At the DFT (r2SCAN) level, cubic F₆InLa [Fm-3m] shows a conduction-band effective mass of 0.78 mₑ. At the hybrid DFT (HSE06) level, tetragonal SSr₂Te [P4/nmm] shows a calculated minimum direct energy gap of 2.790 eV. According to PBEsol+DMFT, Ni4MnGe3 [Im-3m] (remark: not the ground state) has a largest screened d-shell local moment in the paramagnetic phase of 3.453 μB and a largest instantaneous d-shell moment m_inst of 3.608 μB. According to MACE-MPA-0 (machine-learned potential), La4O [Pm-3m] has a vL (polycrystal) of 3.610 km s⁻¹, a S-wave velocity of the polycrystalline material of 2.124 km s⁻¹ and an elastic Debye temperature θD of 230.0 K. At the PET-OMAD-S+D3(BJ) (machine-learned potential) level, ZnInGaS3Te [P1] shows an incompressibility of 44 GPa. According to DFT-LDA, trigonal CrF₆InPb [P3] has a total magnetic moment per atom of 0.33 μB/atom. According to WC, orthorhombic BCCo₄Sc₂Si₂ [Amm2] has a density of states N(E) averaged over approximately EF ± 0.4 eV of 0.500 states/eV per atom. According to PET-OMat-S (machine-learned potential), rhombohedral Al₅AsSb₄ [R3m] (+3% [1-100] uniaxial strain, lateral dimensions fixed) has a lowest optical-branch frequency at the BZ center (negative for an imaginary mode) of 38.27 1/cm. At the vdW-DF-cx level, tetragonal O₄VY [I4₁/amd] shows a calculated minimum direct energy gap of 2.880 eV. When it is measured, the band gap is 3.8 eV (zircon, single crystal, optical absorption and reflectance). According to hybrid DFT (HSE06), rhombohedral CdMgSSe [R3m] ((0001) biaxial strain, ε = -2.25%) has a calculated minimum direct energy gap of 2.252 eV, a strain energy of 8.428 meV atom⁻¹ and an average in-plane stress (σxx + σyy)/2 (tensile > 0) of -2.250 GPa. According to AM05, trigonal BaO₆PbW [P312] has a calculated minimum direct energy gap of 1.439 eV. According to PBEsol+DMFT, tetragonal Br₂Cl₄MoRb₂ [I4/mmm] has a calculated band gap of 0.00 eV. According to hybrid DFT (HSE06), hexagonal InO₂SeZr₄ [P-6m2] (remark: doubtful: it includes the strain energy of another functional's geometry) has an enthalpy of formation of -1.56 eV/atom. At the DFT (r2SCAN) level, monoclinic Ni₂Pt₂V [C2/m] shows a density of states N(E) averaged over approximately EF ± 0.2 eV of 1.299 states/eV per atom. At the DFT (r2SCAN) level, ScRhTe [F-43m] shows a Poisson's ratio (Voigt–Reuss–Hill average) of 0.310, a vL (polycrystal) of 5.074 km s⁻¹, a S-wave velocity of the polycrystalline material of 2.660 km s⁻¹ and an elastic Debye temperature θD of 322.8 K. At the PET-OMat-S (machine-learned potential) level, tetragonal Cu₂Nb [I4/mmm] shows a volume per atom of 14.0 Å^3/atom.